DFT results

Formula, Space group, Case, experimental value, Method, Remark, Highest-frequency Γ mode without LO–TO splitting [cm-1]
Ta3VC4, Cmmm, -, -, r2SCAN meta-GGA, without LO-TO splitting, 746
RuWN, P4/nmm, -, -, DFT (PBEsol), without LO-TO splitting, 639
beta-MgPd3, -, -, -, EAM (force field), without LO-TO splitting, 345
Os, P63/mmc, -, -, DFT (PBEsol), without LO-TO splitting, 222
ScGaAl2N4, P-42m, -, -, MACE-MPA-0 (machine-learned potential), without LO-TO splitting, 692
hcp Cd, -, at 2 GPa, -, DFT (PBEsol), without LO-TO splitting, 105
rhombohedral YOF, R-3m, -, -, DFT (PBEsol), without LO-TO splitting, 482
elpasolite Cs2NaYF6, Fm-3m, -, highest zone-centre phonon 468 cm⁻¹, DFT (PBEsol), without LO-TO splitting, 470
zinc-blende AlSb, -, -, highest zone-centre phonon 319 cm⁻¹ (infrared reststrahlen reflectivity), DFT-LDA, without LO-TO splitting, 316
cubic CaF2, -, -0.5% biaxial strain in the (001) plane, "unstrained CaF2 (fluorite, Fm-3m): highest zone-centre phonon 320 cm⁻¹ (Raman spectroscopy)", DFT (PBEsol), without LO-TO splitting, 326
rock-salt ZrC, Fm-3m, at 2 GPa, "ZrC (Fm-3m) at ambient pressure: zone-centre TO phonon 13 THz (zone-centre optical mode, TO and LO not distinguished)", DFT (PBE), without LO-TO splitting, 426
ScAg2, I4/mmm, -, -, PET-OMAD-S (machine-learned potential), without LO-TO splitting, 223
InSb-I, -, -, "highest zone-centre phonon 179.6 cm⁻¹ (zincblende, 300 K, polarized micro-Raman)", DFT (PBE), without LO-TO splitting, 165
Pt2Si, I4/mmm, at 1.5 GPa, -, RPBE, without LO-TO splitting, 320
delafossite CuAlO2, R-3m, -0.5% biaxial strain in the (0001) plane, "unstrained CuAlO2 (delafossite, R-3m): highest zone-centre phonon 767 cm⁻¹ (powder, Raman spectroscopy)", PET-OMAD-S (machine-learned potential), without LO-TO splitting, 749
CsCl-type YCu, -, -, -, PET-OMat-S (machine-learned potential), without LO-TO splitting, 141
InGaN2, R-3m, -, -, DFT (PBEsol), without LO-TO splitting, 562
RbTlO2, R-3m, -, -, PET-OMAD-S (machine-learned potential), without LO-TO splitting, 409
delafossite CuInO2, R-3m, at 1.5 GPa, "CuInO2 (3-layer polytype, R-3m) at ambient pressure: highest zone-centre phonon 678 cm⁻¹ (powder, Raman)", DFT-LDA, without LO-TO splitting, 695
SiPt, Pmma, -, -, DFT (PBEsol), without LO-TO splitting, 280
2H-YCuO2, -, -, -, DFT (PBEsol), without LO-TO splitting, 730
CsCl-type LaCd, Pm-3m, at 2 GPa, -, DFT (PBEsol), without LO-TO splitting, 112
zinc-blende GaAs, F-43m, at 8 GPa, GaAs (F-43m) at ambient pressure: highest zone-centre phonon 267.5 cm⁻¹ (zone-centre TO phonon), PET-OMAD-S (machine-learned potential), without LO-TO splitting, 293
rock-salt ZnO, -, -, "ZnO (P63mc): highest zone-centre phonon 552 cm⁻¹ (the silent B1 mode, at 10 K, by inelastic neutron scattering, on a single crystal)", DFT (PBE), without LO-TO splitting, 211